Calculated properties

Compound & Symmetry & System & Theory & Remark & Result & experiment \\
\hline
Bi$_2$OS$_2$ & P4/nmm, tetragonal & +3% biaxial strain in the (001) plane & HSE06+D3 & - & computed smallest direct gap 1.319 eV; E$_{strain}$ 21.74 meV per atom; avg. in-plane stress (+ = tension) 5.301 GPa & Bi2OS2 (P4/nmm): optical gap 0.99 eV (from a Tauc plot that assumes a direct transition, at an unstated temperature, by diffuse reflectance, on a powder) \\
magnesium molybdate & C2/c, monoclinic & - & DD-PBE0 & - & computed smallest direct gap 5.066 eV & MgMoO4 (C2/m): band gap 4.97 eV (single crystal, optical absorption edge) \\
WMoS3Se & P3m1 & +2.4% uniaxial strain along [0001] & Hartree-Fock & - & computed smallest direct gap 5.611 eV & - \\
Al$_3$Ga$_4$NAs$_6$ & R3m, rhombohedral & on the lattice of Ga4Al3NP6 & HSE06 & - & computed smallest direct gap 0.623 eV & - \\
HfBaN$_2$ & P4/nmm, tetragonal & - & LDA (VWN) & - & computed smallest direct gap 1.164 eV & smallest direct gap 2.18 eV (298 K, diffuse reflectance) \\
Pb$_4$Se$_2$STe & Pm, monoclinic & - & HSE06 & - & computed smallest direct gap 1.427 eV & - \\
AlGaY$_3$N$_5$ & I4mm, tetragonal & - & MS-B86bl & - & computed smallest direct gap 0.196 eV & - \\
AgAlSSe & I212121 & - & DD-r²SCANH & - & computed smallest direct gap 3.259 eV & - \\
YGaK$_2$O$_4$ & P2/m, monoclinic & - & HSE06 & - & computed smallest direct gap 4.182 eV & - \\
hexagonal beta-CuCNS & - & - & M08-HX & - & computed smallest direct gap 5.705 eV & CuCNS (rhombohedral beta-CuCNS, R3m): smallest direct gap 3.84 eV (film, UV-vis absorption) \\
Al5P4As & I-4m2 & - & PBEsol+D3 & - & computed smallest direct gap 1.519 eV & - \\
SnSiO4 & Cmmm & - & CAM-B3LYP & - & computed smallest direct gap 7.391 eV & - \\
AlCdSiN$_3$ & P2$_1$, monoclinic & +1.5% biaxial strain in the (100) plane & HSEsol & - & computed smallest direct gap 4.078 eV; E$_{strain}$ 6.178 meV per atom; avg. in-plane stress (+ = tension) 5.899 GPa & - \\
Al$_2$GaScN$_4$ & Pm, monoclinic & at 16 GPa & mBEEF & - & computed smallest direct gap 4.090 eV & - \\
Bi$_2$OTe$_2$ & C2/m, monoclinic & - & rVV10 & doubtful: the gap is so narrow that the bands may be crossed or inverted & computed smallest direct gap 0.294 eV & - \\
BeH2 & I-42d & -3.6% uniaxial strain along [100], other dimensions held & PBEsol & - & computed smallest direct gap 5.150 eV & - \\
magnesium sulfate & I$\bar{4}$, tetragonal & - & HSE06 & - & computed smallest direct gap 7.383 eV & - \\
Li2SnO3 & Cmmm & - & HSE06 & - & computed smallest direct gap 4.490 eV & - \\
AgRbH$_2$I$_4$ & I222, orthorhombic & - & mTASK & - & computed smallest direct gap 4.492 eV & - \\
Zn$_3$CdS$_3$Te & P3m1, trigonal & at 2 GPa & PBEsol & - & computed smallest direct gap 0.190 eV & - \\
ZnCd$_3$S$_4$ & P3m1, trigonal & - & PBEsol & - & computed smallest direct gap 1.169 eV & - \\
Sr$_2$BaS$_3$ & Immm, orthorhombic & - & vdW-DF-cx & - & computed smallest direct gap 1.848 eV & - \\
AlPSe$_4$ & I$\bar{4}$, tetragonal & - & HSE06 & - & computed smallest direct gap 2.668 eV & - \\
Al$_6$InP$_6$As & R3m, rhombohedral & on the lattice of GaAl6P6As & HSE06 & - & computed smallest direct gap 2.914 eV & - \\
LiGeN & P6$_3$mc, hexagonal & - & HSE06 & - & computed smallest direct gap 3.219 eV & - \\
tungsten ditelluride & R3m, rhombohedral & - & MS1 & - & computed smallest direct gap 1.087 eV & - \\
YLi$_2$NaP$_2$ & P$\bar{3}$m1, trigonal & on the lattice of NaLi2AcP2 & DD-RSH-CAM & - & computed smallest direct gap 2.150 eV & - \\
Zn$_2$HgCdS$_4$ & Cm, monoclinic & at 2 GPa & PBEsol & - & computed smallest direct gap 0.977 eV & - \\
zinc blende ZnSe & - & at 2 GPa & HLE16 & - & computed smallest direct gap 2.754 eV & ZnSe (sphalerite, F-43m) at ambient pressure: band gap 2.58 eV (at Γ) \\
stannite copper zinc germanium sulfide & - & - & r²SCANh & - & computed smallest direct gap 1.538 eV & band gap 2.25 eV (stannite, 300 K, direct) \\
aluminum nitride & F$\bar{4}$3m, cubic & - & QSGW & - & computed smallest direct gap 6.821 eV & AlN (F-43m): smallest direct gap 5.93 eV (film, spectroscopic ellipsometry) \\
RhNaCs$_2$F$_6$ & Fm$\bar{3}$m, cubic & +4.5% biaxial strain in the (001) plane, other dimensions held & r²SCAN & - & computed smallest direct gap 2.461 eV & - \\